Calculations on Al₂GaSb₃ in #44 (+1% uniaxial strain parallel to [010]) with MACE-MPA-0 (machine-learned potential) yield an atomic volume of 30.0 Å3/atom. With PET-MAD-S 1.6+D3(BJ) (machine-learned potential), we obtain for zinc-blende BeSe in F-43m (-3.6% uniaxial strain along [111]) a strain energy of 11.87 meV per atom and a uniaxial tensile stress (negative in compression) of -6.319 GPa. With LDA, we obtain for MgGeN2 in I-42d a ΔEf of -0.88 eV/atom. With PBEsol, we obtain for Ga₂InLuO₆ in #164 a ΔEf of -2.36 eV/atom. With AM05, we obtain for Ge₅C₇ in #25 (remark: doubtful: it includes the strain energy of another functional's geometry) a ΔEf of 0.86 eV/atom. With PBEsol, we obtain for cotunnite-type magnesium hydride a ΔEf of -0.16 eV/atom. In the lab, MgH2 (rutile type, P42/mnm) shows a formation enthalpy of -74.5 kJ/mol, or -0.257 eV/atom (298 K). Calculations on Ni₉PtMn₂ in #123 with PBE yield a magnetic moment per atom of 1.04 μB/atom. With LDA, we obtain for ordered RbBr₀.₅I₀.₅ in #123 a C33 of 44.81 GPa and a C44 of 10.83 GPa. Calculations on 3C-elemental silver with CHGNet 0.3.0 (machine-learned potential) yield an isotropic aggregate VP of 3.110 km/s, a transverse sound velocity vt of the polycrystalline aggregate of 1.300 km/s and a θD^el of 167.1 K. Experimentally, Ag (Fm-3m) has a longitudinal speed of sound of 3704 m/s (isotropic, derived from tabulated elastic moduli), a transverse speed of sound of 1.59 km/s (polycrystal, 293 K) and a Debye temperature of 226 K. Calculations on Cd₂Zn₂Se₃Te in #25 with PBE yield a computed smallest valence-to-conduction band gap at the same k-point of 0.380 eV. With PBEsol, we obtain for In2Ga3AlP6 in Cm (at 6 GPa) (remark: doubtful: the average over energy may be far from the value at the Fermi level itself, and can even change the other way) a N(E) within ~0.4 eV of EF of 0.283 states/eV per atom. Calculations on HfMgAg₂Se₄ in #164 with PET-OMat-S (machine-learned potential) yield a ΔEf of -0.64 eV/atom. Calculations on WHfN₂ in #156 with PET-OMat-S (machine-learned potential) yield a lowest Γ-point phonon frequency excluding acoustic modes (imaginary reported as negative) of 92.46 cm⁻¹. With SevenNet-l3i5 (machine-learned potential), we obtain for ZnCuO₂ in #115 (remark: without LO-TO splitting) a highest phonon wavenumber at q = 0 (without LO–TO splitting) of 490 cm⁻¹. Calculations on MoHfN₂ in #164 with LDA yield a ΔEf of -1.51 eV/atom. With PBEsol, we obtain for Cu₂AgN in #123 a bulk modulus B of 115 GPa. Calculations on Ga₂In₂P₃As in #160 (-1.5% uniaxial strain parallel to [0001]) with MACE-MPA-0 (machine-learned potential) yield a strain energy of 1.854 meV per atom and a uniaxial tensile stress (negative in compression) of -1.595 GPa. Calculations on ordered Sn₀.₅Si₀.₅O₂ in #3 with LDA yield an effective mass of electrons of 0.51 mₑ. With r2SCAN, we obtain for HfSF₂ in #123 a bulk modulus B of 103 GPa. With PET-OMAD-S+D3(BJ) (machine-learned potential), we obtain for trigonal selenium in #154 (remark: doubtful: it relaxed to a cell whose proportions differ from the given one's by over 8%) an atomic volume of 22.4 Å3/atom. Experimentally, it has a volume of 27.10 Å³/atom (diffraction). Calculations on manganese(II) pyrophosphate in #12 (C2 starting geometry) with r2SCAN (remark: not the ground state; doubtful: it includes the strain energy of another functional's geometry) yield a relative energy E_rel (reference: C2/m structure) of 0.04 meV per atom. Calculations on Si3Ge5 in P-43m (-0.5% biaxial strain in the (001) plane) with Tersoff (force field) yield a lowest Γ-point phonon frequency excluding acoustic modes (imaginary reported as negative) of 168.8 cm⁻¹. With PBE, we obtain for Ta2MoSi6 in Immm a ΔEf of -0.42 eV/atom. Calculations on 1T-tin(IV) selenide with PBE+D3(BJ) (remark: without LO-TO splitting) yield a highest phonon wavenumber at q = 0 (without LO–TO splitting) of 241 cm⁻¹. Calculations on MgPb₃Se₄ in #166 with PET-MAD-S 1.6 (machine-learned potential) yield an atomic volume of 27.2 Å3/atom. With PBE+D3(BJ), we obtain for Pt3S2Se4 in C2/m (-1.6% biaxial strain in the (001) plane) a longest center-to-vertex distance in the S coordination polyhedron of 2.400 Å and a strain along the (001) plane normal of 2.998 %. Calculations on hexagonal diamond tin in #194 (-3% equibiaxial strain in (11-20)) with PBE yield a computed E_gap of 0.00 eV. As measured, unstrained Sn (α) has a band gap of 0.0 eV (0 K, direct). Calculations on silicon in #139 (relaxed from I4/mmm) with LDA yield an atomic volume of 14.0 Å3/atom. Experimentally, Si (Fd-3m) has a volume of 20.02 Å³/atom (298 K, diffraction). Calculations on an atomically thin sheet of molybdenum disulphide (in-plane strain: +1.6%, biaxial) with r2SCAN yield a CBM depth below vacuum of 4.71 eV. With PET-MAD-S 1.6+D3(BJ) (machine-learned potential), we obtain for HgCd₂Mg₂S₅ in #160 (-1.5% uniaxial strain parallel to [0001]) an atomic volume of 23.9 Å3/atom. With HSE06, we obtain for ordered Cd₀.₂Zn₀.₈Se in #119 a computed E_gap of 2.01 eV. Experiment gives Cd0.2Zn0.8Se (alloy, zincblende, F-43m) a band gap of 2.37 eV (film, 300 K, spectroscopic ellipsometry). Calculations on NbWC₂ in #166 with SevenNet-0 (machine-learned potential) yield an atomic volume of 11.0 Å3/atom.